Simulation summary

compound; space group; case; functional; remark; result; experiment
PbCl2; -; freestanding sheet, in the unit cell of PbBr2; optB88-vdW; -; calculated minimum direct band gap 3.607 eV; -
Re2S3Te; P3m1, trigonal; -; rSCAN; -; "electronic DOS in a window of about ±0.2 eV centered on the Fermi energy 0.573 states/eV per atom; spin polarization near EF 29.95 %; maximum spin magnetic moment on a single atom 0.640 μB"; -
ZrTi2Nb2N5; R3m; -; PET-OMat-S (machine-learned potential); -; "G_Hill 123.9 GPa; Hill Young's modulus EH 321.9 GPa; second-order elastic constant C11 417.0 GPa; second-order elastic constant C12 163.9 GPa; second-order elastic constant C13 214.2 GPa; second-order elastic constant C33 386.4 GPa"; -
Pt5Se4; P21/c; -3% biaxial strain in the (001) plane; DFT-PBEsol; -; average volume per atom 18 Å3/atom; unstrained Pt5Se4 (P21/c): volume = 18.35 Å³/atom (diffraction)
BaTi2HfO6; P4/mmm; at 8 GPa; DFT-r2SCAN; -; volumetric change -3.760 %; -
Ga2CS; P3m1; +1% biaxial strain in the (0001) plane; HSE06@PBE; -; calculated minimum direct band gap 1.828 eV; -
Ag3Co3CrO8; R-3m, rhombohedral; -; DFT-r2SCAN; -; total magnetic moment per atom 0.2 μB per atom; -
PbBi2Te4; -; freestanding sheet; DFT-PBEsol; -; ionization potential (IP) 5.4 eV; -
SrBaRu2O6; P4/mmm, tetragonal; -; MACE-MPA-0 (machine-learned potential); -; "second-order elastic constant C44 67.39 GPa; Poisson's ratio (Hill) 0.340; longitudinal wave speed cL in a polycrystal 6.034 km s⁻¹; aggregate shear-wave velocity VS 2.970 km s⁻¹; Debye temperature from elastic constants 422.2 K"; -
SrCoAl4; Cmcm, orthorhombic; -; DFT-PBE; -; maximum spin magnetic moment on a single atom 0.000 μB; -
Ge5OSe4; I4/mmm, tetragonal; -; SevenNet-l3i5 (machine-learned potential); -; E_form -0.2 eV per atom; -
PbSn; I-4m2, tetragonal; -; optB88-vdW; without LO-TO splitting; highest optical phonon frequency at Γ 95 1/cm; -
Ge5C; Imm2; -; DFT (LDA); -; average volume per atom 18 Å3/atom; -
NaAs; P4/mmm, tetragonal; -; DFT-PBE; -; min. optical phonon freq. at Γ (imag. as negative) 125.8 1/cm; -
W2SSeTe2; P3m1, trigonal; biaxially strained by +1.5% in the (0001) plane; r2SCAN+D3(BJ); -; "length of lattice vector a 3.429 angstrom; lattice parameter c 13.38 angstrom; volumetric mass density 8.945 g cm⁻³; avg. NN distance rNN 2.572 angstrom; shortest Te–neighbor distance in the first coordination shell 2.710 angstrom; distance from tellurium to the furthest atom in its first coordination sphere 2.718 angstrom"; -
Sn2SSe2Te; P3m1, trigonal; -; DFT (LDA); -; average volume per atom 25 Å3/atom; -
LiTiWO5; Amm2, orthorhombic; +1.5% strain along the [001] axis, no transverse cell relaxation; DFT-PBEsol; doubtful; electronic DOS in a window of about ±0.4 eV centered on the Fermi energy 0.299 states/eV per atom; -
Li3Ni4SbO8; C2/m, monoclinic; -; PBE+U; -; average volume per atom 10 Å3/atom; -
Mg3Sb2; P-3m1; +1% biaxial strain in the (11-20) plane, other dimensions held; PET-OMat-S (machine-learned potential); without LO-TO splitting; highest optical phonon frequency at Γ 233 1/cm; -
In6Al2N7As; Cm; +3.38% shear strain between [001] and [010]; PET-OMAD-S (machine-learned potential); -; "strain energy per atom 2.291 meV per atom; shear stress 1.409 GPa"; -
PbSi4; R3m, rhombohedral; -; PET-OMat-S (machine-learned potential); -; "G_Hill 34.38 GPa; Hill Young's modulus EH 87.13 GPa; Poisson's ratio (Hill) 0.267; longitudinal wave speed cL in a polycrystal 4.951 km s⁻¹; aggregate shear-wave velocity VS 2.790 km s⁻¹; Debye temperature from elastic constants 320.2 K"; -
Ag2CuSn; P3m1, trigonal; external pressure of 7.5 GPa; r2SCAN+rVV10; -; calculated E_gap 0.0 eV; -
NaLiTa2O6; R3, rhombohedral; biaxially strained by -1% in the (10-10) plane; DFT-PBE; -; "hole effective mass (harmonic mean over directions) 2.721 m0; strain energy per atom 2.076 meV per atom; half-trace of the in-plane stress tensor (compression negative) -2.615 GPa"; -
KLaSiS4; P2_1/m, monoclinic; biaxially strained by -1.2% in the (001) plane; DFT-PBEsol; -; average volume per atom 25 Å3/atom; -
VPtSSe3; P3m1, trigonal; strained +1.5% in shear between [1-100] and [0001]; DFT-PBEsol; -; "electronic DOS in a window of about ±0.2 eV centered on the Fermi energy 0.458 states/eV per atom; spin polarization near EF 75.72 %; maximum spin magnetic moment on a single atom 1.758 μB"; -
SnC; R3m, rhombohedral; biaxially strained by +0.75% in the (0001) plane; DFT-PBE; -; CBM effective mass 0.06 m0; -
Cs2AgBiIBr5; I4mm, tetragonal; external pressure of 2 GPa; DFT-PBE; -; average volume per atom 36 Å3/atom; -
Al3NPAs; P3m1, trigonal; uniaxially strained by +1.5% along [0001]; PBE+D3; -; "strain energy per atom 2.161 meV per atom; uniaxial stress (tension positive) 2.786 GPa"; -
GdGa3O6; Cm; -; DFT-PBEsol; -; "hole effective mass (harmonic mean over directions) 1.484 m0; maximum spin magnetic moment on a single atom 6.769 μB"; -
PtGe3Se3Te; P4/mmm, tetragonal; uniaxially strained by -2% along [110]; DFT-PBEsol; doubtful; electronic DOS in a window of about ±0.2 eV centered on the Fermi energy 0.251 states/eV per atom; -
orthorhombic tridymite (SiO2); C222_1, orthorhombic; uniaxially strained by -3% along [010]; DFT-PBE; -; "length of lattice vector a 5.073 angstrom; cell parameter along the b axis 8.655 angstrom; lattice parameter c 8.547 angstrom; volumetric mass density 2.127 g cm⁻³; avg. NN distance rNN 1.620 angstrom; shortest Si–neighbor distance in the first coordination shell 1.615 angstrom"; "SiO2 (C2221): a = 5.034, b = 8.755, c = 8.212 Å (diffraction, on the paper's own axes); unstrained SiO2 (α-tridymite, C2221): density = 2.26 g/cm³"
Fe3Si; Pm-3m; -; LDA (VWN); -; "electronic DOS in a window of about ±0.2 eV centered on the Fermi energy 1.146 states/eV per atom; mean Fermi velocity ⟨vF⟩ 1.849 10⁵ m/s; spin polarization near EF -42.19 %; maximum spin magnetic moment on a single atom 1.936 μB"; Fe3Si (Fm-3m): ordered moment = 2.4 μB (for Fe)